Simulation summary

PET-MAD-S 1.6 (machine-learned potential) predicts that YAl4N5 in R-3m has a bulk modulus K of 222 GPa.
Experimentally, GaTe0.5Se0.5 (alloy, monoclinic, C2/m) has a band gap of 1.8 eV (nanostructure, photoluminescence). HSE06@PBE gives Ga2SeTe in R3m (-1.2% isotropic strain within the (0001) plane) a computed E_gap of 1.25 eV.
GGA-PBE gives GeO4Si in Cmmm (under 6 GPa pressure) a lattice constant a of 6.068 angstrom, a b lattice parameter of 6.136 angstrom, a lattice parameter c of 2.789 angstrom, a D_calc of 5.268 g/cc, a mean distance to the closest neighbouring atom of 1.810 angstrom and a minimum distance from Si to its nearest neighbors of 1.798 angstrom.
GGA-PBEsol gives C3Hf4N in Cmmm (uniaxially strained by +1.5% along [100]) a mean atomic volume of 12.1 Å^3/atom.
GGA-PBEsol predicts that Cs2SnPbCl6 in P4/mmm (remark: without LO-TO splitting) has a highest-frequency Γ mode without LO–TO splitting of 241 cm-1.
GGA-PBE gives LiBiO3 in R-3c (-2% biaxial strain in the (0001) plane) a lattice constant a of 5.343 angstrom, a lattice parameter c of 14.72 angstrom, a D_calc of 7.226 g/cc, a mean distance to the closest neighbouring atom of 1.926 angstrom, a minimum distance from Bi to its nearest neighbors of 2.125 angstrom and a distance from bismuth to the furthest atom in its first coordination sphere of 2.125 angstrom.
rev-vdW-DF2 gives NbPI in P-6m2 a DOS near EF (about ±0.2 eV) of 0.927 states/eV per atom.
SevenNet-l3i5 (machine-learned potential) gives In8N7P in Cm an E_f of 0.08 eV atom⁻¹.
r²SCAN predicts that Ca2O6SiTi in Fm-3m (+1.5% isotropic strain within the (001) plane) has an electron effective mass of 1.15 m_e.
GGA-PBEsol predicts that CrN3RuW in P3m1 has a DOS near EF (about ±0.2 eV) of 0.560 states/eV per atom.
GFN1-xTB (tight binding) gives AlAs5Ga3In in Imm2 (ordering with Imm2 symmetry, 20% of pairs unlike) a mean atomic volume of 23.7 Å^3/atom.
GGA-PBE gives MoN2Ta in R-3m a mean atomic volume of 10.5 Å^3/atom.
r²SCAN predicts that AlLuO3 in Cm has a mean atomic volume of 11.9 Å^3/atom.
Experiment gives unstrained MgO (Fm-3m) an electronic permittivity of 3 (square of refractive index) and a refractive index of 1.74 (at 589 nm). GGA-PBE gives MgO in Fm-3m (+2.4% biaxial strain in the (111) plane, other dimensions held) an average high-frequency dielectric constant of 3.234, a n∞ (orientational average) of 1.798 and a birefringence n∥ − n⊥ relative to the optic axis of -0.011.
SevenNet-l3i5 (machine-learned potential) gives Cr3HfN4 in Pm-3m (remark: not the ground state) an E_f of -0.74 eV atom⁻¹.
DFT-LDA gives GeNiRuSi in Pm (-2% isotropic strain within the (001) plane) (remark: doubtful) a DOS near EF (about ±0.2 eV) of 0.319 states/eV per atom.
PET-OMat-S (machine-learned potential) gives O6Pb2ScTa in C2/m a bulk modulus K of 152 GPa.
GFN1-xTB (tight binding) predicts that Si3C2 in Imm2 (at 15 GPa) has a mean atomic volume of 11.6 Å^3/atom.
r²SCAN gives NbO6Pb2Zr in R3m a mean atomic volume of 14.1 Å^3/atom.
When unstrained AuCu3 (ordered L1_2, Pm-3m) is measured, the Debye temperature is 285 K (calorimetric). r²SCAN gives L12 AuCu3 in Pm-3m (on the lattice of PdCu3) a Poisson's ratio from the Hill-averaged bulk and shear moduli of 0.359, a longitudinal acoustic velocity (polycrystalline average) of 4.740 km/s, a polycrystalline shear wave velocity of 2.225 km/s and a θD from elastic constants of 321.8 K.
In experiments on CSi (cubic, F-43m), the smallest direct gap is 6.0 eV (300 K). rSCAN gives 6H-CSi a computed direct band gap of 3.571 eV.
GGA-PBEsol predicts that TaNb3P4 in C2 (-1% uniaxial strain along [100]) has a lattice constant a of 4.645 angstrom, a b lattice parameter of 11.35 angstrom, a lattice parameter c of 4.689 angstrom, a D_calc of 7.843 g/cc, a mean distance to the closest neighbouring atom of 2.505 angstrom and a minimum distance from P to its nearest neighbors of 2.504 angstrom.
GGA-PBE gives HfTiSi2 in R-3m (remark: doubtful: it includes the strain energy of another functional's geometry) an E_f of -0.51 eV atom⁻¹.
GGA-PBE predicts that Cl2H4MgO2 in C2/m (shear strain of +2.25% between the [001] and [010] directions) has a strain energy of 0.080 meV per atom and a shear stress τ of 0.083 GPa.
As measured, NZr (Fm-3m) has a volume of 11.99 Å³/atom (diffraction). GGA-PBEsol predicts that NZr in P63/mmc (input structure in space group P-3m1) has a mean atomic volume of 11.7 Å^3/atom.
HSE06@PBE gives KMgSb in P4/nmm a computed direct band gap of 1.965 eV.
SevenNet-0 (machine-learned potential) predicts that Ga2AsBi in P3m1 (+1% uniaxial strain along [1-100]) has a mean atomic volume of 28.3 Å^3/atom.
r²SCAN gives Co3IrSi4 in R3 a lowest zone-centre optic mode frequency (negative when imaginary) of 146.5 cm-1.
DFT-LDA gives Pt3Se5Te in P31m (uniaxially strained by +3% along [11-20]) a computed E_gap of 0.00 eV.
GGA-PBE gives C2Co5Mn3 in P4/mbm a magnetization M of 1.40 Bohr magnetons per atom.
GGA-PBE predicts that a 2D slab of MoTe4W (uniaxially strained by +1.5% along a shortest lattice vector) has an electron effective mass of 0.41 m_e.
DFT-LDA gives MoSTe in R3m (-1.6% isotropic strain within the (0001) plane) a mean atomic volume of 19.6 Å^3/atom.